Simulation summary

Within PBE, WN in P63/mmc (remark: without LO-TO splitting) is found to have a highest Γ-point phonon frequency of 586 1/cm.
Within SevenNet-0 (machine-learned potential), wurtzite InAs in P63mc, hexagonal (remark: without LO-TO splitting) is found to have a highest Γ-point phonon frequency of 189 1/cm. In the lab, InAs (P63mc) shows a highest zone-centre phonon of 217.2 cm⁻¹ (nanostructure, 78 K, Raman scattering).
Within PBEsol, RbTi2CP in P4mm (remark: without LO-TO splitting) is found to have a highest Γ-point phonon frequency of 588 1/cm.
Within GFN1-xTB (tight binding), SnSi3 in P-4m2, tetragonal ((110) biaxial strain, ε∥ = +2%, ε⊥ = 0) (remark: without LO-TO splitting) is found to have a highest Γ-point phonon frequency of 418 1/cm.
Within PBE, In3PSb2 in I-4m2, tetragonal (+1.5% isotropic strain within the (001) plane) (remark: without LO-TO splitting) is found to have a highest Γ-point phonon frequency of 253 1/cm.
Within PBE+D3(BJ), Al4TeSe2S in P3m1, trigonal (+1.5% isotropic strain within the (0001) plane) (remark: without LO-TO splitting) is found to have a highest Γ-point phonon frequency of 454 1/cm.
BN in Fmm2, orthorhombic (pressurized to 2 GPa) was studied in GFN1-xTB (tight binding) (remark: without LO-TO splitting), where its highest Γ-point phonon frequency equals 1266 1/cm. As measured, BN (hexagonal, AA' stacking, P63/mmc) at ambient pressure has a highest zone-centre phonon of 1367 cm⁻¹ (infrared spectroscopy).
Within MACE-MPA-0 (machine-learned potential), TiSnSr2O6 in I4/m, tetragonal (remark: without LO-TO splitting) is found to have a highest Γ-point phonon frequency of 743 1/cm.